First-principles data

[SCAN] tetragonal InCr2 [I4/mmm, #139], sheared by +5.4% between the [100] and [001] axes: computed electronic band gap = 0.0 eV
[HSE06@PBE] tetragonal SnHfSi2O8 [I-4m2, #119]: computed electronic band gap = 4.4 eV
[HSE06@PBE] Bi3SbSeTe5 [Cm]: computed electronic band gap = 0.4 eV
[HSE06@PBE] rhombohedral Zn2CdO3 [R3, #146], 5 GPa: computed electronic band gap = 1.8 eV
[r²SCAN] monoclinic Cr2F5 [C2/c, #15], FM (remark: doubtful: the gap is so narrow that the bands may be crossed or inverted): computed electronic band gap = 0.1 eV
[GGA-PBE] Mg4SSeTe2 [Pm]: computed electronic band gap = 1.5 eV
[GGA-PBEsol] In3GaP4 [Pmmm]: computed electronic band gap = 0.0 eV [experiment: In0.75Ga0.25P (P63mc): band gap = 1.6 eV (nanostructure, 10 K, photoluminescence assigned to band-to-band emission)]
[r²SCAN] Hf2ZrCN2 [C2], C2 order: computed electronic band gap = 0.0 eV